{"formula": "CoGaMnRh", "sg": "F-43m", "xc": "r²SCAN", "net magnetic moment μ [μ_B/atom]": 1.1, "observed": "CoGaMnRh (alloy, Fm-3m): saturation moment per atom 0.8475 μB (5 K, SQUID magnetometry)"}
{"formula": "GeNdPt2Si", "sg": "I4mm", "case": "SL with (m, n) = (1, 1)", "xc": "r²SCAN", "net magnetic moment μ [μ_B/atom]": 0.7}
{"formula": "Fe3C", "sg": "P6322", "xc": "GGA-PBEsol", "net magnetic moment μ [μ_B/atom]": 1.4, "observed": "Fe3C (cementite, Pnma): saturation moment per atom 1.2 μB (291 K, average per Fe atom at 18 C)"}
{"formula": "ReWTe4", "sg": "P-6m2", "case": "1 + 1 superlattice", "xc": "r²SCAN+rVV10", "net magnetic moment μ [μ_B/atom]": 0.2}
{"formula": "CoNiGa2", "sg": "P4/mmm", "case": "3 + 3 superlattice", "xc": "mBEEF", "net magnetic moment μ [μ_B/atom]": 0.2}
{"formula": "MnTe", "sg": "Fm-3m", "xc": "TM", "remark": "not the ground state", "net magnetic moment μ [μ_B/atom]": 2.3}
{"formula": "L12 CrPt3", "xc": "DFT-LDA", "net magnetic moment μ [μ_B/atom]": 0.7, "observed": "saturation moment per atom 0.545 μB (Cu3Au type, 0 K, ordered state)"}
{"formula": "CoRu2Sb", "sg": "P4/mmm", "xc": "v2-sregTM", "remark": "not the ground state", "net magnetic moment μ [μ_B/atom]": 0.7}
{"formula": "GaNiPdPt", "sg": "Pmmm", "xc": "r²SCAN", "net magnetic moment μ [μ_B/atom]": 0.2}
{"formula": "inverse Heusler CoMn2Si", "xc": "r²SCAN", "remark": "doubtful", "net magnetic moment μ [μ_B/atom]": 0.8}
{"formula": "FeK2O6Ru", "sg": "Fm-3m", "case": "SL with (m, n) = (1, 1)", "xc": "LAK", "remark": "doubtful", "net magnetic moment μ [μ_B/atom]": 0.4}
{"formula": "MoWFe2Pt4", "sg": "P4/mmm", "case": "2 + 2 superlattice", "xc": "r²SCAN", "net magnetic moment μ [μ_B/atom]": 0.9}